As4Ca3Cu2Mg2 [P-3m1, no. 164]; SevenNet-l3i5 (machine-learned potential); volume per atom: 21.6 Å³/atom
CO2 [Pnma], at 4 GPa; HSE06+D3; b-axis lattice constant: 4.828 Å; cell length c: 3.455 Å; crystallographic density D_x: 2.052 g cm⁻³; mean nearest-neighbour (NN) spacing: 1.160 Å; shortest O–neighbor distance in the first coordination shell: 1.160 Å; maximum first-shell O–neighbour separation r_max: 1.160 Å [experimental value: CO2 (solid, Pa-3) at ambient pressure: density 1.56 g/cm³ (solid)]
Al5As7GaIn [R3m, no. 160], on the lattice of InGaAl5P7; DFT (PBEsol); elastic stiffness constant C33: 176.9 GPa; elastic stiffness constant C44: 30.46 GPa; ν (Hill average): 0.350; speed of sound (longitudinal, polycrystalline): 5.738 km s⁻¹; isotropic aggregate V_S: 2.757 km s⁻¹; θ_D^el: 334.2 K
Ag2LiMg3 [P4/mmm, no. 123]; r2SCAN meta-GGA; volume per atom: 18.4 Å³/atom
NiAg2Cu2Ir2 [P1], Cm order with 82% unlike pairs; r2SCAN meta-GGA; cell parameter a: 3.923 Å; b-axis lattice constant: 4.579 Å; cell length c: 6.076 Å; crystallographic density D_x: 13.54 g cm⁻³; mean nearest-neighbour (NN) spacing: 2.593 Å
L12 Fe3Ga [Pm-3m, no. 221], -2.25% uniaxial strain along [111]; DFT (PBEsol); cell parameter a: 3.584 Å; crystallographic density D_x: 8.564 g cm⁻³; mean nearest-neighbour (NN) spacing: 2.511 Å; shortest Fe–neighbor distance in the first coordination shell: 2.511 Å; maximum first-shell Fe–neighbour separation r_max: 2.557 Å; average strain perpendicular to the loading direction: 0.514 % [experimental value: unstrained Fe3Ga (Pm-3m): a = 3.701 Å (diffraction)]
AuCuSb [F-43m, no. 216]; OFR2; enthalpy of formation: 0.07 eV per atom
Ge9Sn [I-4], +1.6% biaxial strain in the (001) plane, other dimensions held; optPBE-vdW; density of states N(E) averaged over approximately E_F ± 0.2 eV: 0.042 states/eV per atom; E_strain: 4.443 meV per atom; mean biaxial stress (tension positive): 1.853 GPa
Co4Ni5Pt [C2/m, no. 12]; DFT (PBEsol); enthalpy of formation: -0.01 eV per atom
Ga2GeIr4PbSr4 [I4mm, no. 107]; PET-OMAD-S (machine-learned potential); lowest q = 0 optical phonon frequency ν_opt (minus sign if imaginary): 43.87 1/cm
Cl5La2Na2Sb [I4/mmm, no. 139]; revPBE0; computed smallest valence-to-conduction band gap at the same k-point: 1.182 eV
SrNb2O6 [P-31m], at 7.5 GPa; MACE-MPA-0 (machine-learned potential); volume per atom: 14.0 Å³/atom [experimental value: SrNb2O6 (P21/c) at ambient pressure: volume 13.18 Å³/atom (diffraction)]